Computed values

IrGe in Pnma by SOGGA => theoretical Eg 0.00 eV [observed: band gap 0 eV (a metal, no gap)]